First-principles data

Crystal & Symmetry & System & measured & Method & Remark & Result \\
\hline
CuInSiTe$_3$Se & P1 & - & - & PET-OMAD-S (machine-learned potential) & - & bulk modulus B 36 GPa \\
Ti$_2$In & Cmcm & - & - & DFT (PBEsol) & - & volume 17.9 Å^3/atom \\
CdPbF$_6$ & R$\bar{3}$ & +1.5% (0001) biaxial strain & - & DFT (r2SCAN) & - & E$_{strain}$ 0.323 meV per atom; mean biaxial stress (tension positive) 0.206 GPa \\
Hf$_3$GeC & Cmcm & - & - & DFT (PBEsol) & without LO-TO splitting & highest optical phonon frequency at Γ 636 cm⁻¹ \\
Zr$_6$AgAuZn$_4$ & I4/mmm & - & - & SevenNet-l3i5 (machine-learned potential) & doubtful: it relaxed to a cell whose proportions differ from the given one's by over 8% & volume 19.3 Å^3/atom \\
CrC2 & P6/mmm & on the lattice of CrB2 & - & r2SCAN+SOC & - & density of states N(E) averaged over approximately E$_F$ ± 0.2 eV 0.360 states/eV per atom; maximum spin magnetic moment on a single atom 2.909 μB; largest orbital moment magnitude on any atom 0.026 μB \\
CaMg3Si2 & Pn-3m & - & - & hybrid DFT (HSE06) & - & energy of mixing ΔE$_{mix}$ (reference states: Mg$_2$Si and Ca$_2$Si, both in space group Fm$\bar{3}$m) 72.80 meV per atom \\
Ga$_7$PSb$_6$ & I$\bar{4}$m2 & - & - & r2SCAN+SOC & - & volume 27.5 Å^3/atom \\
CuAlSnTe4 & I-4 & - & - & DD-RSH-CAM & - & calculated energy gap 1.03 eV \\
InRuAs & P$\bar{6}$2m & - & - & DFT (r2SCAN) & - & enthalpy of formation 0.13 eV atom⁻¹ \\
Lu$_2$AsBi & R$\bar{3}$m & - & - & MACE-MPA-0 (machine-learned potential) & - & volume 26.3 Å^3/atom \\
LaAg$_2$Ga$_2$ & I4/mmm & - & - & SOGGA & without LO-TO splitting & highest optical phonon frequency at Γ 231 cm⁻¹ \\
V$_3$CN$_2$ & Immm & - & - & PET-OMat-S (machine-learned potential) & without LO-TO splitting & highest optical phonon frequency at Γ 699 cm⁻¹ \\
NaAuSrSe$_2$ & P2/c & - & - & revTPSS & - & calculated energy gap 2.22 eV \\
RbKP$_2$F$_8$ & C2 & - & - & DFT (r2SCAN) & - & enthalpy of formation -2.66 eV atom⁻¹ \\
Ba3Sc2ZrS5O4 & P1 & - & - & hybrid DFT (HSE06) & doubtful & CBM effective mass 3.72 mₑ \\
In$_4$GaSb$_3$Te$_3$ & Pmm2 & - & - & DFT (r2SCAN) & - & enthalpy of formation -0.33 eV atom⁻¹ \\
SrSnSSe & Pmm2 & - & - & hybrid DFT (HSE06) & - & CBM effective mass 0.30 mₑ \\
Ba$_2$Au$_3$Pb & Pmm2 & - & - & DFT (PBEsol) & - & bulk modulus B 43 GPa \\
Ag$_2$CdSiSe$_4$ & I$\bar{4}$2m & - & - & PET-OMAD-S (machine-learned potential) & - & volume 25.0 Å^3/atom \\
Ni2AuIn & P4/mmm & - & - & HSE12s & - & density of states N(E) averaged over approximately E$_F$ ± 0.2 eV 0.223 states/eV per atom; Hill-averaged shear modulus G$_H$ 64.18 GPa; Hill-averaged Young's modulus 169.2 GPa; single-crystal elastic constant C11 230.6 GPa; single-crystal elastic constant C12 109.7 GPa; single-crystal elastic constant C13 130.8 GPa \\
NbH & Cccm & - & - & DFT (PBEsol) & - & speed of sound (shear waves, polycrystal) 3.020 km/s; elastic-constant Debye temperature T$_D$ 466.8 K \\
SrNiF$_6$ & R$\bar{3}$m & P = 4 GPa & - & hybrid DFT (HSE06) & - & lowest optical phonon frequency at Γ (imaginary shown as negative) -53.07 cm⁻¹ \\
Pd4Zn2CdSn & P4/mmm & - & - & DFT (PBEsol) & - & enthalpy of formation -0.49 eV atom⁻¹ \\
HfCo$_2$B$_2$ & I4/mmm & - & - & RPA@r2SCAN & - & enthalpy of formation -0.59 eV atom⁻¹ \\
CoAgTe$_4$ & P2/m & P = 1 GPa & - & DFT (PBEsol) & - & density of states N(E) averaged over approximately E$_F$ ± 0.2 eV 0.544 states/eV per atom \\
NbTiRuC & P$\bar{6}$m2 & - & - & optB88-vdW & - & volume 13.4 Å^3/atom \\
RbNaS & P4/nmm & -1% uniaxial strain along [001] & unstrained RbNaS (P4/nmm): volume = 27.78 Å³/atom (diffraction) & DFT (LDA) & - & volume 25.8 Å^3/atom \\
SrPtAuIn & R3m & - & - & DFT (PBEsol) & - & volume 24.0 Å^3/atom \\
Pt6SnPb5 & R32 & - & - & PET-MAD-S 1.6 (machine-learned potential) & - & lowest optical phonon frequency at Γ (imaginary shown as negative) 56.57 cm⁻¹ \\
Rb$_2$Sb$_2$STe$_3$ & P1 & - & - & DFT (r2SCAN) & doubtful & orientationally averaged effective hole mass (harmonic average) 1.479 mₑ \\
scheelite-type BaMoO$_4$ & - & - & bulk modulus = 56 GPa (scheelite, high-pressure synchrotron powder X-ray diffraction) & DFT (r2SCAN) & - & bulk modulus B 64 GPa \\